First-principles data

With r2SCAN, we obtain for a silicon-on-arsenic substitution in orthorhombic InGa5P4As2 (space group C222, No. 21) (on 1 of 4 sublattice sites) a unit cell dimension a of 5.568 Å, a length of lattice vector b of 16.93 Å, a cell length c of 5.569 Å, an average bond length at the dopant site (4 nearest neighbors) of 2.400 Å and a change in average atomic volume of -0.235 %. With r2SCAN+D3(BJ), we obtain for an arsenic-on-sulfur substitution (site 2 of 3) in trigonal HfSnS3Te (space group P3m1, No. 156) (on 1 of 12 sublattice sites) a unit cell dimension a of 3.734 Å, a cell length c of 12.55 Å, an average bond length at the dopant site (3 nearest neighbors) of 2.636 Å and a change in average atomic volume of 0.809 %. With r2SCAN, we obtain for trigonal CdGa2SiO6 (space group P-3m1, No. 164) a unit cell dimension a of 2.993 Å and a cell length c of 14.73 Å. Calculations on tetragonal Ti2PdSi2 (space group P4/mbm, No. 127) with r2SCAN yield a unit cell dimension a of 6.239 Å, a cell length c of 3.780 Å, a D_calc of 5.831 g/cc, an average distance from each atom to its closest neighbor of 2.450 Å and a minimum interatomic distance of 2.322 Å. With r2SCAN+D3(BJ), we obtain for Si substituting for P (next to 3 P) in P2Se (space group P21/m) (1 in 16) a unit cell dimension a of 5.280 Å, a length of lattice vector b of 3.384 Å, a cell length c of 7.382 Å, an average bond length at the dopant site (3 nearest neighbors) of 2.315 Å and a change in average atomic volume of -0.475 %. Calculations on rhombohedral MgSc2Hf (space group R-3m, No. 166) with r2SCAN yield a unit cell dimension a of 3.229 Å, a cell length c of 31.50 Å, a D_calc of 5.125 g/cc, an average distance from each atom to its closest neighbor of 3.168 Å and a minimum interatomic distance of 3.147 Å. With r2SCAN+D3(BJ), we obtain for V substituting for Ge in orthorhombic CuGeO3 (space group Pmma) (1 in 8) (remark: not the ground state) a unit cell dimension a of 8.224 Å, a length of lattice vector b of 2.950 Å, a cell length c of 4.831 Å, an average bond length at the dopant site (4 nearest neighbors) of 1.765 Å and a change in average atomic volume of -0.124 %. Calculations on tetragonal FrRb2Au3 (space group P4/mmm, No. 123) with r2SCAN yield a unit cell dimension a of 4.188 Å and a cell length c of 12.48 Å. Calculations on tetragonal CaLa2SnO (space group P4/mmm, No. 123) with r2SCAN yield a unit cell dimension a of 5.078 Å and a cell length c of 4.838 Å. With r2SCAN, we obtain for monoclinic Ga3AlAs2Sb2 (space group C2, No. 5) a unit cell dimension a of 8.357 Å, a length of lattice vector b of 11.82 Å and a cell length c of 4.181 Å. With r2SCAN, we obtain for a silver-on-strontium substitution in orthorhombic BaSrSnO4 (space group Cmcm, No. 63) (on 1 of 6 sublattice sites) a unit cell dimension a of 5.797 Å, a length of lattice vector b of 12.98 Å, a cell length c of 5.801 Å, an average bond length at the dopant site (9 nearest neighbors) of 2.888 Å and a change in average atomic volume of -0.481 %. With r2SCAN, we obtain for orthorhombic YScIr (space group Pnma, No. 62) a unit cell dimension a of 7.114 Å, a length of lattice vector b of 4.183 Å, a cell length c of 8.860 Å, a D_calc of 8.215 g/cc, an average distance from each atom to its closest neighbor of 2.751 Å and a minimum interatomic distance of 2.662 Å. With r2SCAN, we obtain for a phosphorus-on-tellurium substitution (next to 4 Ag and 2 Bi) in monoclinic Ag3BiTe4 (space group C2/m, No. 12) (on 1 of 12 sublattice sites) a unit cell dimension a of 11.71 Å, a length of lattice vector b of 8.463 Å, a cell length c of 4.381 Å, an average bond length at the dopant site (6 nearest neighbors) of 2.780 Å and a change in average atomic volume of -2.851 %. Calculations on a phosphorus-on-tellurium substitution in monoclinic SbTeBr (space group C2/m, No. 12) (on 1 of 12 sublattice sites) with r2SCAN+D3(BJ) yield a unit cell dimension a of 15.00 Å, a length of lattice vector b of 4.131 Å, a cell length c of 7.169 Å, an average bond length at the dopant site (3 nearest neighbors) of 2.594 Å and a change in average atomic volume of -1.760 %. Calculations on a (11-20) thin film of Pt2Ag (~12 Å thick ({110} of the parent cubic lattice)) with PBEsol yield a unit cell dimension a of 4.777 Å, a length of lattice vector b of 7.019 Å, an average distance from each atom to its closest neighbor of 2.695 Å and a thickness excluding van der Waals radii of 11.30 Å. Calculations on monoclinic Sm2OS2 (space group P2_1/c, No. 14) with PBEsol yield a unit cell dimension a of 8.297 Å, a length of lattice vector b of 6.990 Å, a cell length c of 6.866 Å, a D_calc of 6.422 g/cc, an average distance from each atom to its closest neighbor of 2.477 Å and an angle between the a and c axes of the conventional cell of 98.44 degrees. Calculations on a cadmium-on-zinc substitution in trigonal YCuZn (space group P31m, No. 157) (on 1 of 9 sublattice sites) with r2SCAN yield a unit cell dimension a of 7.076 Å, a cell length c of 3.906 Å, an average bond length at the dopant site (12 nearest neighbors) of 3.008 Å and a change in average atomic volume of 1.334 %. Calculations on open-framework silicon (Si24) with PBEsol yield a unit cell dimension a of 3.824 Å, a length of lattice vector b of 10.70 Å, a cell length c of 12.65 Å, a D_calc of 2.163 g/cc, an average distance from each atom to its closest neighbor of 2.339 Å and a mean separation ⟨d⟩ between silicon and its 4 closest neighbors of 2.355 Å. In experiments on Si (Cmcm), a = 3.815, b = 10.684, c = 12.628 Å (single crystal, 100 K, single-crystal X-ray diffraction, on the paper's own axes) and the density is 2.163 g/cm³ (Si24). With PBEsol, we obtain for tetragonal TaNb2MoCo8 (space group P-4m2, No. 115) a unit cell dimension a of 4.679 Å and a cell length c of 6.615 Å. With HSE06, we obtain for a rhenium-on-aluminum substitution (4-fold site) in orthorhombic dicalcium aluminate (Ca2Al2O5) (space group Ima2, No. 46) (on 1 of 8 sublattice sites) a unit cell dimension a of 14.76 Å, a length of lattice vector b of 5.303 Å, a cell length c of 5.293 Å, an average bond length at the dopant site (4 nearest neighbors) of 1.935 Å and a change in average atomic volume of 1.988 %. Calculations on orthorhombic BaIn2Te4 (space group Cccm, No. 66) with r2SCAN yield a unit cell dimension a of 7.228 Å, a length of lattice vector b of 12.25 Å and a cell length c of 12.34 Å. In experiments on it, a = 7.142, b = 12.034, c = 12.107 Å (single crystal, 298 K, single-crystal X-ray diffraction, on the paper's own axes). Calculations on rhombohedral Ca4IrO6 (space group R-3c, No. 167) with r2SCAN yield a unit cell dimension a of 9.320 Å and a cell length c of 11.14 Å. As measured, it has a = 9.303, c = 11.086 Å (293 K, diffraction). With r2SCAN, we obtain for a tin-on-antimony substitution (site 2 of 2) in rhombohedral B5P2AsSb2 (space group R3m, No. 160) (on 1 of 6 sublattice sites) a unit cell dimension a of 3.441 Å, a cell length c of 42.67 Å, an average bond length at the dopant site (4 nearest neighbors) of 2.222 Å and a change in average atomic volume of -0.247 %. With r2SCAN, we obtain for a calcium-on-molybdenum substitution in rocksaline MgMoN2 (on 1 of 8 sublattice sites) a unit cell dimension a of 2.960 Å, a cell length c of 10.48 Å, an average bond length at the dopant site (6 nearest neighbors) of 2.250 Å and a change in average atomic volume of 3.133 %. Calculations on Ge5Si9C2 (space group Pmm2) with r2SCAN yield a unit cell dimension a of 3.719 Å, a length of lattice vector b of 14.93 Å and a cell length c of 5.258 Å. With r2SCAN+D3(BJ), we obtain for an arsenic-on-selenium substitution (site 2 of 2) in monoclinic niobium diselenide (NbSe2) (space group Cm, No. 8) (on 1 of 24 sublattice sites) a unit cell dimension a of 5.984 Å, a length of lattice vector b of 3.458 Å, a cell length c of 6.679 Å, an average bond length at the dopant site (3 nearest neighbors) of 2.570 Å and a change in average atomic volume of -0.202 %. With r2SCAN, we obtain for an oxygen-on-nitrogen substitution (site 3 of 4) in trigonal In6N4PAs (space group P3m1, No. 156) (on 1 of 12 sublattice sites) a unit cell dimension a of 3.775 Å, a cell length c of 18.54 Å, an average bond length at the dopant site (4 nearest neighbors) of 2.310 Å and a change in average atomic volume of 0.418 %. With r2SCAN, we obtain for Ta substituting for W (next to 6 Ti and 8 W) in Ti2W5 (space group R-3m) (5% Ta) a unit cell dimension a of 4.493 Å, a cell length c of 19.14 Å, an average bond length at the dopant site (14 nearest neighbors) of 2.941 Å and a change in average atomic volume of 0.600 %. With PBEsol, we obtain for a copper-on-manganese substitution in cubic MnCo3Se4 (space group P-43m, No. 215) (on 1 of 4 sublattice sites) a unit cell dimension a of 5.170 Å, an average bond length at the dopant site (10 nearest neighbors) of 2.481 Å and a change in average atomic volume of -1.299 %. Calculations on a silicon-on-aluminum substitution in rhombohedral Ca4Zn2Al (space group R-3m, No. 166) (on 1 of 4 sublattice sites) with r2SCAN yield a unit cell dimension a of 5.152 Å, a cell length c of 25.48 Å, an average bond length at the dopant site (14 nearest neighbors) of 3.353 Å and a change in average atomic volume of -0.534 %. With r2SCAN, we obtain for a tin-on-titanium substitution (site 1 of 2) in tetragonal ZrTi2NbN4 (space group P4mm, No. 99) (on 1 of 8 sublattice sites) a unit cell dimension a of 3.129 Å, a cell length c of 8.764 Å, an average bond length at the dopant site (6 nearest neighbors) of 2.186 Å and a change in average atomic volume of 1.886 %. With r2SCAN, we obtain for a calcium-on-magnesium substitution in triclinic MgMo3S4 (space group P-1, No. 2) (on 1 of 4 sublattice sites) a unit cell dimension a of 6.616 Å, a length of lattice vector b of 6.657 Å, a cell length c of 6.756 Å, an average bond length at the dopant site (5 nearest neighbors) of 2.700 Å and a change in average atomic volume of 2.294 %.